Simulation summary

Compound & Symmetry & Case & measured & Theory & Remark & Result \\
\hline
TiNb$_3$B$_4$ & Cm, #8 & - & - & SevenNet-l3i5 (machine-learned potential) & - & transverse speed of sound in a polycrystal 4.498 km/s; elastic Debye temperature 661.9 K \\
CdZn$_3$SeTe$_3$ & Amm2, #38 & - & - & r²SCAN & - & lattice constant a 4.331 Å; lattice constant b 8.631 Å; lattice constant c 12.25 Å; density 5.588 g/cm³; mean distance to the nearest neighbour 2.579 Å; shortest distance from Cd to its first shell of neighbours 2.663 Å \\
NaBO$_2$ (sodium metaborate) & I$\bar{4}$2d, #122 & - & NaBO2 (R-3c): formation enthalpy = -977 kJ/mol (298 K) & rSCAN & doubtful: it includes the strain energy of another functional's geometry & formation energy -2.4 eV per atom \\
Sb$_2$Se$_2$Te & R$\bar{3}$m, #166 & - & - & LDA & - & lowest optical phonon at the zone centre (negative if imaginary) 59.81 cm⁻¹ \\
Na$_3$Ag$_3$Sb$_2$ & R$\bar{3}$m, #166 & - & - & rev-vdW-DF2 & doubtful: the gap is so narrow that the bands may be inverted & electron effective mass 0.23 electron masses \\
InYO$_2$ & P6$_3$/mmc, #194 & - & - & r²SCAN & - & volume 17 Å³ per atom \\
Ga$_4$Al$_2$BSb$_7$ & R3m, #160 & - & - & r²SCAN & - & density of states within about 0.4 eV of the Fermi level 0.049 states/eV per atom \\
NbTiRuC & P-6m2 & - & - & PBEsol & - & bulk modulus 239 GPa \\
Zr3Te2 & I4/mmm & - & - & r2SCAN+rVV10 & - & computed band gap 0.0 eV \\
W2MoGeC4 & P3m1 & +0.5% biaxial strain in the (11-20) plane & - & r²SCAN & - & density of states within about 0.2 eV of the Fermi level 0.480 states/eV per atom; energy relative to the unstrained cell 0.649 meV/atom; mean in-plane stress, positive in tension 1.726 GPa \\
HfTiIr$_2$Cu$_2$Ga$_2$ & P$\bar{4}$m2, #115 & - & - & r²SCAN & - & lattice constant a 4.307 Å; lattice constant c 6.306 Å; density 12.45 g/cm³; mean distance to the nearest neighbour 2.634 Å \\
RbPbIrH$_6$ & P3m1, #156 & - & - & DD-r2SCANH & - & computed band gap 3.5 eV \\
monoclinic zirconium dioxide & - & under 15 GPa & ZrO2 (monoclinic, P21/c) at ambient pressure: thermal conductivity = 7.1 W/(m K) (ceramic, 298 K) & PET-OMAD-S (machine-learned potential) & - & mean lattice thermal conductivity at 300 K 16.71 W/(m K); mean lattice thermal conductivity at 300 K with a single isotope of each element 16.97 W/(m K) \\
LaAgMgAl4 & P4/mmm & on the lattice of LaAgMgIn4 & - & r²SCAN & - & mean distance to the nearest neighbour 2.981 Å; mean distance from the Al site to its 11 nearest neighbours 3.248 Å \\
wurtzite indium phosphide & - & ε_[11$\bar{2}$0] = -2.4%, uniaxial & - & Vashishta (force field) & - & energy relative to the unstrained cell 3.799 meV/atom; uniaxial stress, positive in tension -1.937 GPa \\
SnGeSiN$_4$ & Imma, #74 & - & - & MS0 & - & electron effective mass 0.33 electron masses \\
Tl2WO4 & I-42m & - & Tl2WO4 (phase not stated): formation enthalpy = -1159 kJ/mol (298 K) & r²SCAN & - & formation energy -1.7 eV per atom \\
BaSrCuAg & F$\bar{4}$3m, #216 & - & - & PET-OMat-S (machine-learned potential) & - & longitudinal speed of sound in a polycrystal 2.765 km/s; transverse speed of sound in a polycrystal 1.416 km/s; elastic Debye temperature 150.0 K \\
CdIn$_2$SiAs$_2$P$_2$ & Fmm2, #42 & - & - & PET-OMAD-S (machine-learned potential) & - & transverse speed of sound in a polycrystal 2.487 km/s; elastic Debye temperature 284.8 K \\
γ-nickel orthosilicate & - & under biaxial strain of +3% in the (111) plane, other dimensions fixed & unstrained Ni2SiO4 (Pnma): ordered moment = 2.03 μB (for Ni, 2 K, neutron powder diffraction) & TASK & - & largest spin moment on one atom 1.700 μB \\
zinc-blende InSb & F-43m & +1.2% uniaxial strain along [110] & - & PBEsol & - & lowest optical phonon at the zone centre (negative if imaginary) 173.3 cm⁻¹ \\
HfTiCu & P4/nmm & - & - & PBEsol & - & formation energy -0.1 eV per atom \\
InAl$_4$SbAs$_4$ & R3m, #160 & - & - & PBEsol & - & computed band gap 0.5 eV \\
Hf3TiPd2 & P4mm & -2.4% biaxial strain in the (001) plane, other dimensions held & - & r²SCAN & - & lowest optical phonon at the zone centre (negative if imaginary) 68.75 cm⁻¹ \\
Ta$_{10}$MoW & C2/m, #12 & (001) biaxial strain, ε = -0.75% & - & PBEsol & - & volume 17 Å³ per atom \\
α-PbO2-type tin dioxide & - & [010], [100] shear strain component = +1.8% & SnO2 (Pbcn): band gap = 3.74 eV (film, optical transmission) & HSE06 & - & computed smallest direct gap 3.158 eV \\
Hf$_2$SnAs$_3$ & P$\bar{4}$m2, #115 & - & - & SevenNet-0 (machine-learned potential) & without LO-TO splitting & highest zone-center phonon 200 cm⁻¹ \\
Sr$_6$ZrO$_8$ & Fm$\bar{3}$m, #225 & - & - & HSE06 & - & computed band gap 5.3 eV \\
Cd$_2$HgMgSSe$_3$ & Pm, #6 & - & - & r²SCAN & - & volume 27 Å³ per atom \\
AlB2N3 & Cm & -2% uniaxial strain along [100] & - & rev-vdW-DF2 & - & lowest optical phonon at the zone centre (negative if imaginary) 149.1 cm⁻¹; mean lattice thermal conductivity at 300 K 183.0 W/(m K); mean lattice thermal conductivity at 300 K with a single isotope of each element 191.5 W/(m K) \\
In$_4$GaP$_5$ & I$\bar{4}$, #82 & ε_[100] = -3%, uniaxial & unstrained Ga0.2In0.8P (alloy, F-43m): band gap = 1.54 eV (single crystal, 300 K, direct, absorption) & HSE06 & - & computed smallest direct gap 1.503 eV; energy relative to the unstrained cell 5.355 meV/atom; uniaxial stress, positive in tension -2.261 GPa \\
Sr$_2$CaAl & P4/mmm, #123 & - & - & PBEsol+SOC & - & density of states within about 0.2 eV of the Fermi level 0.892 states/eV per atom; mean Fermi velocity 3.220 10⁵ m/s \\